First-principles data

Pd₃CuZn in Cmcm, No. 63, (0 0 1)-oriented surface, 4.0 Å thick film by r2SCAN → workfunction 5.02 eV
RuSn₄ in Ccce, No. 68, (1 1 0)-oriented surface, 10.9 Å thick film by HSE06 → workfunction 4.38 eV
delta′-Ti₂N, Nb on the Ti site, 12.5% Nb doping by optB88-vdW → electronic DOS in a window of about ±0.4 eV centered on the Fermi energy 0.559 states/eV per atom
Cd₃Al₂GaBi₃Te₃ in Cm, No. 8 by r2SCAN → θ_D from elastic constants 184.7 K
Sc4Ga2O in I4/mmm, (100) surface, 4.2 Å film by HSE06 (remark: doubtful: this k-mesh is coarse for a metal) → electron affinity (EA) 2.62 eV
NiPt₂Ag₅ in Cmmm, No. 65 by HSE06 → magnetic moment per atom 0.13 μ_B/atom
TaPd₆Te in P4/mmm, No. 123, neutral vacancy on the Pd sublattice (next to 8 Pd and 4 Te), 32-atom supercell, referenced to the pure elements by PBEsol → energy of formation 0.62 eV
Y₂VPO₈ in I-4m2, No. 119 by r2SCAN → cell parameter a 7.030 Å, cell parameter along the c axis 6.154 Å
Al3PAsSb in P3m1, Te substituting for Sb, under +2.4% of biaxial strain in the (0001) plane (on the ordered crystal's own axes), 1 in 4 by PET-OMat-S (machine-learned potential) → energy of substitution -0.27 eV
In₅AlP₅Sb in P3m1, No. 156, Ge on the P site (site 2 of 5), substituted fraction x = 1/15 by r²SCAN50 (remark: doubtful) → total spin magnetic moment of the cell 0.000 Bohr magnetons, largest on-site spin moment 0.000 Bohr magnetons
Rb₂MgCdF₆ in P4/mmm, No. 123, neutral vacancy on the Rb sublattice, 40-atom supercell by r²SCAN+D3(BJ)-ATM (remark: doubtful: the moment doesn't fit the electron count, so bands are partly filled on this k-mesh) → total spin magnetic moment of the cell 0.602 Bohr magnetons, largest on-site spin moment 0.048 Bohr magnetons
stannite Cu₂CdGeSe₄ in I-42m, No. 121, Ru on the Ge site, substituted fraction x = 1/4 by PBEsol (remark: doubtful) → total spin magnetic moment of the cell 0.210 Bohr magnetons, largest on-site spin moment 0.073 Bohr magnetons
MoSTe in P3m1, No. 156, I on the S site (site 1 of 3), substituted fraction x = 1/12 by PET-OMAD-S+D3(BJ) (machine-learned potential) → energy of substitution 1.49 eV
Ti₆C₂NO₃ in C2/m, No. 12, neutral vacancy on the C sublattice, 36-atom supercell, referenced to the pure elements by PBEsol → energy of formation 2.42 eV
CaRuIrSi₂ in I-4m2, No. 119, (1 0 0)-oriented surface, 4.1 Å thick film by r2SCAN → γ_surf 2.04 J m⁻²
Sc₆In₂O in Fm-3m, No. 225, (1 1 1)-oriented surface, 5.1 Å thick film by r2SCAN → average nearest-neighbor distance 2.436 Å, slab thickness between the outermost nuclei 2.697 Å, minimum nearest-neighbour distance 2.228 Å
TaReS4 in P-1, Cl substituting for S (site 3 of 4), 1 in 24 by MGGAC → electronic DOS in a window of about ±0.4 eV centered on the Fermi energy 0.226 states/eV per atom
Cd₅Se₃Te₂ in R3m, No. 160, (0 1 0)-oriented surface, 4.4 Å thick film by AM05 → theoretical band gap 2.24 eV [observed: CdSe0.6Te0.4 (hexagonal, P63mc): band gap = 1.55 eV (film, optical absorption)]
Rh₃Sn in I4/mmm, No. 139 by SCAN+rVV10 → theoretical band gap 0.00 eV
LaRhNiSi₂ in I-4m2, No. 119, (1 0 0)-oriented surface, 8.1 Å thick film by LDA → workfunction 4.15 eV
B19 WIr in Pmma, (110) surface, 3.5 Å film by PBEsol → electronic DOS in a window of about ±0.2 eV centered on the Fermi energy 0.879 states/eV per atom
InGa₃As₄ in Pm, No. 6, Ge on the As site (site 3 of 4), substituted fraction x = 1/16 by HSE06 → theoretical widest band gap in the vicinity of the Fermi level 0.577 eV, theoretical energy separation between the highest filled and lowest empty states 0.000 eV [observed: In0.25Ga0.75As (alloy, F-43m): band gap = 1.18 eV (film, strained on GaAs, optical measurement)]
RuRhPt₂Al₄ in P4mm, No. 99, neutral vacancy on the Al sublattice (next to 6 Al, 4 Pt and 4 Ru), 32-atom supercell by HSE06 → electronic DOS in a window of about ±0.4 eV centered on the Fermi energy 0.228 states/eV per atom
In₅AlN₅As in P3m1, No. 156, neutral In self-interstitial, 36-atom supercell, referenced to the pure elements by r²SCAN-L (remark: doubtful: it includes the strain energy of another functional's geometry) → energy of formation 1.30 eV